1. Ba2PbZr3O9 (P4/mmm), at 5 GPa: GGA-PBE computed lowest direct bandgap 3.466 eV
2. tetragonal BaBrF (#129), keeping the BaFCl lattice: PBE0 computed lowest direct bandgap 6.581 eV; vs lab value: unstrained BaBrF (P4/nmm): band gap 8.3 eV (excitation spectrum threshold)
3. trigonal CdSSeZn (#156), -1% (0001) biaxial strain: HSE06@PBE computed lowest direct bandgap 1.406 eV; vs lab value: Cd0.5Zn0.5S0.5Se0.5 (wurtzite, P63mc): band gap 2.43 eV (film, 300 K, optical transmission)
4. tetragonal dimercury dichloride (HgCl) (#139): LDA computed lowest direct bandgap 2.903 eV